How well do first-principles methods describe CaMg2As2 (P-3m1)?

Lattice constant c
- calculated, GGA-PBEsol: 7.041 Å
- calculated, r²SCAN: 7.122 Å
- calculated, GGA-PBE: 7.146 Å
- lab: 7.13 Å (diffraction)

Lattice constant a
- calculated, r²SCAN: 4.345 Å
- calculated, GGA-PBEsol: 4.338 Å
- calculated, GGA-PBE: 4.378 Å
- lab: 4.34 Å (CaAl2Si2 type, trigonal, literature diffraction)

Density
- calculated, GGA-PBE: 3.34 g/cm³
- calculated, GGA-PBEsol: 3.452 g/cm³
- calculated, r²SCAN: 3.4 g/cm³
- calculated, HSE06+D3: 3.59 g/cm³
- calculated, r2SCAN+rVV10: 3.43 g/cm³
- calculated, HSE: 3.39 g/cm³
- lab: 3.4 g/cm³ (Al2CaSi2 type, X-ray density)

Volume
- calculated, r2SCAN+D4: 23.06 Å³/atom
- calculated, RPBE: 24.82 Å³/atom
- calculated, DFT-LDA: 22.4 Å³/atom
- calculated, WC: 23.12 Å³/atom
- calculated, r²SCAN: 23.29 Å³/atom
- calculated, PBE+D4: 23.36 Å³/atom
- calculated, PET-MAD-S 1.6 (machine-learned potential): 23.32 Å³/atom
- calculated, GGA-PBEsol: 22.95 Å³/atom
- calculated, GGA-PBE: 23.72 Å³/atom
- calculated, PBEsol+D3(BJ): 21.97 Å³/atom
- calculated, MACE-MPA-0 (machine-learned potential): 23.76 Å³/atom
- calculated, MACE-MPA-0+D3(BJ) (machine-learned potential): 22.71 Å³/atom
- calculated, HSE: 23.38 Å³/atom
- calculated, r2SCAN+rVV10: 23.06 Å³/atom
- lab: 23.26 Å³/atom (diffraction)